First-principles data

InBP2 [P-3m1, #164] (cell parameters taken from ScBP2) was studied in PBEsol, where its mean density of states in a window of roughly ±0.2 eV centred on E_F equals 0.350 states/eV per atom.
ZrTiSi2 [Pmc21, #26] (biaxially strained by -2.4% in the (001) plane) was studied in SevenNet-l3i5 (machine-learned potential), where its E(ε) − E(0) equals 13.97 meV atom⁻¹ and its average in-plane stress (σ_xx + σ_yy)/2 (tensile > 0) equals -5.743 GPa.
AuInTe2 [P-6m2, #187] (at p = 1 GPa) was studied in PBE+D4, where its mean density of states in a window of roughly ±0.4 eV centred on E_F equals 0.450 states/eV per atom.
rhombohedral bismuth [R-3m, #166] was studied in PBE, where its V/N equals 36.9 Å³/atom. When it is measured, the volume is 35.38 Å³/atom (diffraction).
Bi3InS3Se3 [R3m, #160] was studied in PBE+D3(BJ), where its ΔH_f equals -0.46 eV/atom.
Within PET-OMat-S (machine-learned potential), AuCu2In3 [P-3m1] is found to have a bulk modulus K of 65 GPa.
TlInN2 [P3m1, #156] was studied in PBEsol (remark: without LO-TO splitting), where its highest optical phonon frequency at Γ equals 550 cm-1.
α-quartz germanium dioxide [P3221, #154] was studied in HSE06, where its calculated electronic band gap equals 5.51 eV. As measured, GeO2 (P3221) has a band gap of 6.6 eV (hexagonal, quartz type).
Within LAK, Pb3ZrHf2O9 [Cmmm, #65] (remark: doubtful) is found to have a reciprocal of the direction-averaged inverse hole effective mass of 1.633 m_0.
Within PBEsol, B2 PdCu is found to have a lattice parameter along the a axis of 2.962 Å, a volumetric mass density of 10.86 g cm⁻³, an average nearest-neighbor distance of 2.565 Å, a shortest Cu–neighbor distance in the first coordination shell of 2.565 Å and a longest Cu–X distance (X = first-shell neighbor) of 2.565 Å. In the lab, it shows a = 2.989 Å (B2 (CsCl type)).
PdAuAgIn [F-43m, #216] (biaxially strained by -0.75% in the (111) plane) was studied in MACE-MPA-0 (machine-learned potential), where its V/N equals 17.9 Å³/atom.
ScPb2TaO6 [Amm2, #38] was studied in SevenNet-l3i5 (machine-learned potential), where its bulk modulus K equals 100 GPa.